crystal; space group; system; theory; remark; result; measured
ZrCl; R-3m; -; PBE+D2; -; mean Fermi velocity 2.332 10⁵ m/s; -
B2 PdCu; Pm-3m; -; WC; -; "mean Fermi velocity 4.020 10⁵ m/s; shear modulus (Hill average) 46.32 GPa; Young's modulus (Hill average) 127.5 GPa; elastic constant C11 189.8 GPa; elastic constant C12 162.3 GPa; Poisson's ratio (Hill average) 0.376"; -
tetragonal Co1 Ge1 Ni1 Si1; P4mm; -; WC; -; mean Fermi velocity 3.455 10⁵ m/s; -
hexagonal Ni1 Pt1; P-6m2; -; DFT-r2SCAN; doubtful; mean Fermi velocity 3.008 10⁵ m/s; -
alpha-Ti₃Au; -; -; DFT-r2SCAN; doubtful; mean Fermi velocity 1.732 10⁵ m/s; -
tetragonal Cu1 F2 K1; P4/mmm; -; DFT-PBE; -; mean Fermi velocity 1.562 10⁵ m/s; -
monoclinic Se; C2/m; -; DFT-PBE; -; mean Fermi velocity 5.734 10⁵ m/s; -
hexagonal Ti; P6/mmm; at 8 GPa; rev-vdW-DF2; -; mean Fermi velocity 2.470 10⁵ m/s; -
Co2FeAl; Fm-3m; -; LAK; -; "mean Fermi velocity 5.808 10⁵ m/s; largest spin moment on one atom 2.948 μB"; CoFe0.5Al0.5 (Pm-3m): ordered moment 2.68 μB (film, 10 nm, for Fe, 300 K, XMCD sum rules)
TlGaSeTe; P4mm; at 2 GPa; DFT-PBEsol; doubtful; mean Fermi velocity 6.835 10⁵ m/s; -
PbSnP2; P-6m2; -; DFT (LDA); -; mean Fermi velocity 6.981 10⁵ m/s; -
simple cubic Si; -; -; DFT-PBEsol; doubtful; mean Fermi velocity 13.38 10⁵ m/s; -